At the r²SCAN level, the niobium cobalt phosphide NbCo<sub>2</sub>P [Pnma, orthorhombic] shows a net magnetization of 0.00 μ_B/atom. According to r2SCAN+rVV10 shifted to the HSE06 gap, C<sub>15</sub>H<sub>12</sub>ClN<sub>5</sub>O [P2<sub>1</sub>, monoclinic] has a static index of refraction (electronic only) of 1.84, a high-frequency dielectric constant ε<sub>∞</sub> of 3.39, an index of refraction at 589 nm of 1.91, a long-wavelength Δn of 0.201, a Δn at 589 nm of 0.252 and a constringence of 15. According to r2SCAN+rVV10, the potassium calcium bismuth chloride KCa<sub>2</sub>BiCl<sub>8</sub> [P2/m, monoclinic] has a K 3p PDOS per atom integrated over occupied states of 6.0, a centroid of the occupied K 3p PDOS (E<sub>VBM</sub> = 0) of -10.82 eV, a Bi 6s PDOS per atom integrated over occupied states of 2.0, a centroid of the occupied Bi 6s PDOS (E<sub>VBM</sub> = 0) of -8.73 eV, a Bi 6p PDOS per atom integrated over occupied states of 1.8 and a Cl 3p PDOS per atom integrated over occupied states of 5.7. According to r2SCAN+U, B<sub>2</sub>Fe<sub>2</sub>O<sub>5</sub> [P1, triclinic] has a ΔE<sub>f</sub> of -2.11 eV/atom. At the r2SCAN+rVV10 level, C<sub>7</sub>H<sub>10</sub>F<sub>6</sub>O<sub>3</sub> [P2<sub>1</sub>, monoclinic] shows an effective hole mass parallel to a of 2.7 mₑ and a hole mass along the b-axis of 16 mₑ. At the r²SCAN level, V6CoAl [Pm-3] shows a V 3d PDOS per atom integrated over occupied states of 4.0, a centre of gravity of the occupied V 3d states with respect to the Fermi energy of -1.75 eV, a Co 3d PDOS per atom integrated over occupied states of 7.8, a centre of gravity of the occupied Co 3d states with respect to the Fermi energy of -2.29 eV, an Al 3p PDOS per atom integrated over occupied states of 2.6 and a centre of gravity of the occupied Al 3p states with respect to the Fermi energy of -3.02 eV. According to r²SCAN, intermetallic La<sub>2</sub>IrAl<sub>8</sub> [P4/mmm, tetragonal] has a calculated E<sub>gap</sub> of 0.00 eV. At the r2SCAN + SOC level, the nickel manganese telluride NiMn<sub>2</sub>Te<sub>4</sub> [Fd-3m, cubic] shows a magnetization due to electron spin of 0.42 T. According to r2SCAN + SOC, the manganese palladium germanide MnPdGe [P-62m, hexagonal] has a magnetocrystalline anisotropy constant of 0.84 MJ/m³, a magnetocrystalline anisotropy energy of 0.24 meV per magnetic atom, a μ₀H_a of 2.3 T, a dimensionless magnetic hardness (κ) of 1.11, an upper bound on (BH)_max of 170 kJ/m³ and a magnetization due to electron spin of 0.92 T. Measurements on it find a saturation moment per atom of 1.167 μB (powder, 6 K, saturation magnetization). According to r²SCAN, As<sub>2</sub>Ba<sub>2</sub>O<sub>8</sub>Pd [C2/m, monoclinic] has an E_above_hull of 13 meV atom⁻¹, an E<sub>coh</sub> of 4.82 eV/atom and a volumetric mass density of 4.79 g/cm3. At the HSE06 level, AsCs<sub>2</sub>I<sub>6</sub>Li [Fm-3m, cubic] shows a calculated lowest direct bandgap of 2.49 eV, a calculated fundamental gap including spin–orbit effects of 1.89 eV and a calculated lowest direct bandgap including spin-orbit interaction of 2.19 eV. According to r2SCAN+rVV10, Cs<sub>2</sub>I<sub>4</sub>Se [I4/mmm, tetragonal] has a bulk modulus B of 10 GPa.